Compound	Space group	Functional	Volume [Å³/atom]	measured
Tb-Co-Ga compound TbCoGa5	P4/mmm	PBE	17.5	-
LiY2NiO6 (lithium yttrium nickel oxide)	P2_1/c	r2SCAN	10.4	-
PuFe4P12 (plutonium iron phosphide)	Im-3	r2SCAN	13.7	-
CrO3 (chromium trioxide)	Ama2	r²SCAN+U+rVV10	13.7	volume = 14.71 Å³/atom (diffraction)